First-principles data

We ran r2SCAN+D3(BJ) on Mo2WVSe5Te3 (Pm) (at p = 4.5 GPa) and found that its a is 5.784 Å, its b-axis length is 3.339 Å, its c-axis length is 12.77 Å, its mass per unit volume is 8.111 g/cm^3, its nearest-neighbor distance averaged over all atoms is 2.533 Å and its d_min(V–first shell) is 2.447 Å.
When Ir2NiSn (P4/mmm) is calculated with HISS, the theoretical band gap is 0.00 eV.
When NbTa2Pt2Al4 (C222) (at p = 4 GPa) is calculated with HSE06, the volume is 15.9 A^3/atom.
When rubidium germanium chloride (R-3) is calculated with PET-OMat-S (machine-learned potential), the volume is 39.0 A^3/atom. Measurements on RbGeCl3 (P21/m) find a volume of 30.86 Å³/atom (diffraction).
When Cs2HI (P4/mbm) (+1% isotropic strain within the (001) plane) is calculated with PBEsol, the harmonic mean of the directional hole effective masses is 2.931 m_0, the E(ε) − E(0) is 0.476 meV/atom and the average in-plane stress (σxx + σyy)/2 (tensile > 0) is 0.223 GPa.
We ran WC on NbRh5 (Cmmm) (-2.4% isotropic strain within the (010) plane) and found that its theoretical band gap is 0.00 eV.
When ErRu2GaC (Cmcm) is calculated with HSE12s, the spin polarization near EF is -2.77 % and the maximum local spin moment is 3.036 μB.
When C4MnNTe5 (C2/c) is calculated with HSE06+D3(BJ) (remark: doubtful: differences from other cells or methods may come from unequal k-meshes, smearings or other settings), the maximum local spin moment is 1.891 μB.
When GeBi2Sb2Te7 (P-3m1) (uniaxial strain ∥ [11-20]: -1.5%) is calculated with rev-vdW-DF2, the volume is 32.3 A^3/atom.
When RbHg2InTe4 (I222) is calculated with HSE06, the effective mass of electrons is 0.26 m_0.
When beta-tellurium dioxide (Pbca) (-3% isotropic strain within the (001) plane) is calculated with AK13, the theoretical direct gap Eg,dir is 3.013 eV. When unstrained TeO2 (Pbca) is measured, the optical gap is 3.7 eV (optical absorption).
When C8H6S2 (P2_1/c) (uniaxial strain ∥ [001]: +0.75%) is calculated with rVV10, the harmonic mean of the directional hole effective masses is 3.772 m_0, the E(ε) − E(0) is 0.043 meV/atom and the uniaxial stress (tension positive) is 0.096 GPa.